Calculated properties

crystal  symmetry  case  functional  remark  result  experimental value
rutile-type SiO2  -  at 5 GPa  rigid-ion Morse (force field)  without LO-TO splitting  highest-frequency Γ mode without LO–TO splitting 1057 1/cm  SiO2 (P42/mnm) at ambient pressure: highest zone-centre phonon 966.2 cm⁻¹ (Raman)
PdNiAg2  Pmmm  -  GGA-PBEsol  -  average volume per atom 15 Å3/atom  -
Ca3SbN  Pm-3m  +2% uniaxial strain along [110], other dimensions held  GGA-PBE  -  calculated energy gap 0.4 eV  -
TaRuO4  P21/c  -  GGA-PBE  -  average volume per atom 10 Å3/atom  -
Cd2SSe  P4/mmm  -  GGA-PBEsol  without LO-TO splitting  highest-frequency Γ mode without LO–TO splitting 202 1/cm  -
Cd2Ge2P3Cl3  C2/m  -  PBE+D3(BJ)  -  crystallographic density Dx 4.530 g/cm3; avg. NN distance rNN 2.514 Å; unit-cell parameter a 17.48 Å; b lattice parameter 3.641 Å; cell length c 6.710 Å; angle β between the conventional lattice vectors a and c 102.1 degrees  -
TiRu  Pm-3m  on the lattice of TiFe  LDA (VWN)  -  DOS within ~0.2 eV of EF 0.268 states/eV per atom; Fermi velocity averaged over the Fermi surface 7.613 10⁵ m/s  -
Sc5InN6  P2/m  -  PET-MAD-S 1.6 (machine-learned potential)  -  formation energy -1.8 eV per atom  -
GeSi5N8  Pm  +1.2% biaxial strain in the (010) plane  HSE06@PBE  -  calculated lowest direct bandgap 5.438 eV  -
WMoSi4  Cmme  -1% biaxial strain in the (010) plane  GGA-PBEsol  -  DOS within ~0.4 eV of EF 0.122 states/eV per atom; energy difference ΔE with respect to the unstrained lattice 4.403 meV per atom; half-trace of the in-plane stress tensor (compression negative) -5.302 GPa  -
AuInCl4  C2/m  at 1 GPa  LDA (VWN)  -  CBM effective mass 0.38 m0  -
Cd6HgTe7  R3m  -  Stillinger-Weber (force field)  -  average volume per atom 34 Å3/atom  -
TaNb2W4Al  P4/mmm  +3.6% biaxial strain in the (110) plane  r2SCAN meta-GGA  -  DOS within ~0.2 eV of EF 0.890 states/eV per atom; energy difference ΔE with respect to the unstrained lattice 37.75 meV per atom; half-trace of the in-plane stress tensor (compression negative) 9.383 GPa  -
ScZn3Ag4  Im-3m  -  GGA-PBE  -  crystallographic density Dx 8.059 g/cm3; avg. NN distance rNN 2.823 Å; unit-cell parameter a 6.520 Å; ⟨d⟩ from the Zn site to its 8 NNs 2.823 Å  -
LaAgTi2O6  P4/mmm  -  GGA-PBEsol  -  formation energy -2.8 eV per atom  -
RbScCuN2  P-4m2  +5.4% shear strain between [100] and [001]  MACE-MPA-0 (machine-learned potential)  -  energy difference ΔE with respect to the unstrained lattice 0.968 meV per atom; shear stress component 0.265 GPa  -
Co  Fm-3m  no spin  rSCAN  -  DOS within ~0.4 eV of EF 2.087 states/eV per atom  -
Sc2InAl2N5  C2/m  +1% biaxial strain in the (010) plane  GGA-PBEsol  -  first-shell Sc bond distance (max.) 2.388 Å; perpendicular strain ε⊥ along the (010) normal -0.434 %  -
In2TeS  P4/mmm  -  PW91  doubtful  Fermi velocity averaged over the Fermi surface 7.043 10⁵ m/s  -
vacancy-ordered double perovskite Cs2PbCl6  -  +2.25% uniaxial strain along [111]  r2SCAN+D3(BJ)  -  calculated lowest direct bandgap 1.732 eV  -
CdZnSe2  P3m1  -3% uniaxial strain along [1-100], other dimensions held  HSE06@PBE  -  calculated energy gap 1.6 eV  unstrained CdZnSe2 (alloy, F-43m): band gap 2.1 eV (experimental value quoted from Adachi's 2009 compilation)
TeO3  R-3c  -1.5% biaxial strain in the (0001) plane  GW (G₀W₀@PBE)  -  calculated lowest direct bandgap 2.857 eV  -
HfZr2TiO8  P2  +2.25% shear strain between [010] and [001]  PBEsol+U  -  energy difference ΔE with respect to the unstrained lattice 0.946 meV per atom; shear stress component 0.994 GPa  -
VCoSi  F-43m  +3% uniaxial strain along [001]  GW (G₀W₀@PBE)  -  calculated lowest direct bandgap 1.612 eV  -
MgAg2  Fd-3m  on the lattice of MgCu2  vdW-DF  without LO-TO splitting  highest-frequency Γ mode without LO–TO splitting 454 1/cm  -
HfWO5  C2  +2.4% biaxial strain in the (100) plane  GGA-PBEsol  -  average volume per atom 13 Å3/atom  -
ZrHf3Si4  Pmm2  -  GGA-PBE  -  formation energy -0.5 eV per atom  -
CoNiGeS4  Cm  on the lattice of CoNiSnS4  GGA-PBEsol  -  avg. NN distance rNN 2.233 Å; ⟨d⟩ from the Ge site to its 6 NNs 2.489 Å  -
ZnSiO3  Ibam  +1.5% uniaxial strain along [100]  GGA-PBEsol  -  CBM effective mass 0.46 m0  -
RuNi  Pm-3m  -  GGA-PBE  -  formation energy 0.3 eV per atom  -
Ta3Ru2Rh2Co5  Pmm2  +3% biaxial strain in the (001) plane  GGA-PBE  -  first-shell Rh bond distance (max.) 2.744 Å; perpendicular strain ε⊥ along the (001) normal -3.176 %  -
CGe2Si7  R3m  -  GGA-PBE  -  formation energy 0.2 eV per atom  -